vdW-DF-C09 run on tetragonal V2CN in P4/mmm finished: electronic density of states near the Fermi level (within about 0.2 eV) = 0.640 states/eV per atom, Fermi velocity averaged over the Fermi surface = 4.633 10⁵ m/s
rev-vdW-DF2 run on VRuNiSi in I-4m2, at 16 GPa finished: electronic density of states near the Fermi level (within about 0.2 eV) = 0.979 states/eV per atom, Fermi velocity averaged over the Fermi surface = 2.096 10⁵ m/s, electron spin polarization in an energy window around EF = -16.51 %, largest atomic spin magnetic moment = 0.625 Bohr magnetons
AM05 run on hexagonal intermetallic Ni4InBi in P-6m2, at 8 GPa finished: electronic density of states near the Fermi level (within about 0.2 eV) = 0.647 states/eV per atom
DFT (PBEsol) run on trigonal intermetallic CoPtNi in P3m1 finished: electronic density of states near the Fermi level (within about 0.2 eV) = 1.159 states/eV per atom, Fermi velocity averaged over the Fermi surface = 3.313 10⁵ m/s, electron spin polarization in an energy window around EF = -70.03 %, largest atomic spin magnetic moment = 1.800 Bohr magnetons
PBE+D4 run on orthorhombic AlKSTe in Pmm2, at 1.5 GPa finished: electronic density of states near the Fermi level (within about 0.2 eV) = 0.055 states/eV per atom
DFT (PBE) run on cubic gold arsenide Au3As in Pm-3m finished: electronic density of states near the Fermi level (within about 0.2 eV) = 0.346 states/eV per atom
DFT (r2SCAN) run on TaMoS2Se2 in P-6m2 finished: electronic density of states near the Fermi level (within about 0.2 eV) = 0.466 states/eV per atom
DFT (PBE) run on tetragonal intermetallic ZrAg2 in I4/mmm finished: electronic density of states near the Fermi level (within about 0.2 eV) = 0.573 states/eV per atom, Fermi velocity averaged over the Fermi surface = 2.482 10⁵ m/s
DFT (PBEsol) run on AlFe2B2 MAB phase finished: electronic density of states near the Fermi level (within about 0.2 eV) = 0.505 states/eV per atom, electron spin polarization in an energy window around EF = -10.86 %, largest atomic spin magnetic moment = 1.208 Bohr magnetons, Drude plasma energy ħω_p averaged over directions = 3.850 eV, ⟨ρλ⟩ (orientational average) = 12.01 10⁻¹⁶ Ω m² [expt.: ordered moment = 1 μB (orthorhombic AlFe2B2 type, powder, for Fe, magnetometry)]
revPBE run on cubic cobalt in Im-3m finished: electronic density of states near the Fermi level (within about 0.2 eV) = 1.510 states/eV per atom, Fermi velocity averaged over the Fermi surface = 3.206 10⁵ m/s, electron spin polarization in an energy window around EF = -80.74 %, largest atomic spin magnetic moment = 1.794 Bohr magnetons [expt.: Co (Im-3m): ordered moment = 1.7 μB (film, for Co)]
DFT (PBE) run on ε-FeSi-type nickel monosilicide finished: electronic density of states near the Fermi level (within about 0.2 eV) = 0.342 states/eV per atom, G_Hill = 46.50 GPa, E_VRH = 128.4 GPa, elastic modulus C11 = 215.8 GPa, elastic modulus C12 = 161.4 GPa, elastic modulus C44 = 66.54 GPa [expt.: NiSi (Pnma): Young's modulus = 132 GPa (average for polycrystalline thin film)]
DFT (PBEsol) run on orthorhombic Ga4N3As in Pmm2 (remark: doubtful: the k-mesh, or the interpolation on it, may be too coarse) finished: electronic density of states near the Fermi level (within about 0.2 eV) = 0.088 states/eV per atom